Within DFT-LDA, orthorhombic perovskite SmScO₃ is found to have a total (electronic + ionic) dielectric constant of 23.5. Experimentally, SmScO3 (Pnma) has a static permittivity of 24 (capacitance at room temperature).